formula, space group, case, functional, result, experimental value
RbAu3Se2, P-3m1, -, r2SCAN+rVV10, ΔEf -0.4 eV atom⁻¹, -
rock-salt CaS, Fm-3m, -, HSE06, ΔEf -2.3 eV atom⁻¹, "formation enthalpy -480 kJ/mol, or -2.5 eV/atom (298 K)"
Ti3AlC4, "Pm-3m, #221", -, r2SCAN, D_calc 4.52 g/cm³; energy above the convex hull of competing phases 233 meV per atom; atomisation energy per atom 6.56 eV atom⁻¹; total DOS at the Fermi energy 0.35 per eV per atom, -
tetradymite-type Bi2Te2Se, -, -, Boltzmann equation in r2SCAN+rVV10, "r2SCAN BTE coherent share of κ_lat at 300 K 6.00 %; lattice thermal conductivity anisotropy ratio κ_max/κ_min at 300 K (BTE, r2SCAN) 3.39; lattice contribution to the thermal conductivity along the least conducting axis at 300 K, calculated by solving the BTE with the r²SCAN functional 0.72 W m-1 K-1; mean phonon Γ/ω at 300 K (r2SCAN BTE) 3.10 %; average lattice thermal conductivity at 300 K from the Boltzmann transport equation with r2SCAN 1.87 W m-1 K-1", "thermal conductivity 1.56 W/(m K) (total, zero Seebeck coefficient)"
HgCrO4, "Cmcm, #63", -, r2SCAN, V/N 15 Å^3/atom, -
PbSnTeO6, "P-31c, #163", -, r2SCAN, modulus of rigidity 46 GPa; Young's modulus of elasticity 119 GPa, -
InSbTe3, "R3m, #160", -, a fit to the RPA's screening (on r2SCAN's bands), inverse screening radius 1.16 Å⁻¹, -
ScTi2O5, "Cmcm, #63", -, r2SCAN, D_calc 3.80 g/cm³; energy above the convex hull of competing phases 0 meV per atom; atomisation energy per atom 6.90 eV atom⁻¹, -
Li3Bi2(BO3)3, "P21/c, #14", -, "r2SCANh, of the electrons alone, at long wavelengths", optical birefringence 0.136; refractive index 1.921, -
Sr3Ga2O6, R3, -, HSE06, "theoretical smallest direct band-gap energy Eg,dir 4.55 eV", -
chalcopyrite MgSiAs2, "I-42d, #122", "temperature: 300, grain: 20", PBEsol, "κ_lat,c (300 K, BTE, PBEsol) 10.90 W m-1 K-1", -
Nb5N6, "P63/mcm, #193", -, "phonons alone in PBEsol, at 300 K", electron mean free path λ (300 K) 1.9 nm, -
In5Bi3(114), "I4/mcm, #140", -, LDA, surface formation energy 0.5 J m-2, -
SrAl3, P63/mmc, -, r2SCAN, D_calc 3.19 g/cm³; energy above the convex hull of competing phases 43 meV per atom; atomisation energy per atom 3.37 eV atom⁻¹; total DOS at the Fermi energy 0.42 per eV per atom, -
Sc2OSe2, "C2/m, #12", -, r2SCAN, D_calc 4.32 g/cm³; energy above the convex hull of competing phases 44 meV per atom; atomisation energy per atom 5.75 eV atom⁻¹, -
LuPtAl, "Pnma, #62", -, "the bands' velocities (r2SCAN, with PBEsol's spin-orbit correction)", "bare plasma frequency from the r2SCAN functional, after any correction for spin-orbit effects 3.51 eV", -